Crystal, Space group, System, expt., Functional, Remark, Calculated energy gap [eV]
trigonal LiSbO2, P3m1, -, -, PBE+D3(BJ), doubtful, 1.3
BaSrIn2O5, Cc, -, -, HSE06@PBE, -, 2.2
Pb2Si3C3Sn2, R3m, -, -, r2SCAN+rVV10, -, 0.0
rocksalt cadmium sulphide, -, -, CdS (hexagonal (greenockite)): band gap = 2.42 eV (direct), HSE06 hybrid DFT, -, 0.9
monoclinic Cd8Se2Te3S3, Pm, -, -, HSE06@PBE, -, 1.1
SnGeIn4Te8, -, sheet, -, HSE06 hybrid DFT, -, 0.0
monoclinic W2Ti2SeSTe6, Pm, "under biaxial strain of +1.5% in the (001) plane, other dimensions fixed", -, optB88-vdW, -, 0.0
tetragonal TiWN2 (titanium tungsten nitride), P4/mmm, using the TiNbN2 cell parameters, -, DFT (PBE), -, 0.0
tausonite (STO), -, at 1.5 GPa, SrTiO3 (Pm-3m) at ambient pressure: band gap = 3.2 eV (298 K), DFT (PBEsol), -, 1.8
ZrS2, -, "sheet, -1.5% biaxial strain in its plane", -, HSEsol, -, 1.8
layered alpha-lithium aluminum oxide, -, -, -, GW (G0W0@PBE), -, 9.3
ilmenite-type MnNiO3, R-3, -, "MnNiO3 (rhombohedral, R-3): band gap = 2.2 eV (nanostructure, UV-visible absorption)", r2SCAN meta-GGA, -, 1.7
HfZrS4, -, sheet, -, WC, -, 1.1
monoclinic InGaBN3, Cm, -, -, HSE06@PBE, -, 2.3
monoclinic Co3PdGeSi3, Pm, using the Pt3PdGeSi3 cell parameters, -, DFT (PBEsol), -, 0.0
rhombohedral CdHgSSe, R3m, "under biaxial strain of -4.5% in the (0001) plane, other dimensions fixed", -, HSE06 hybrid DFT, -, 0.9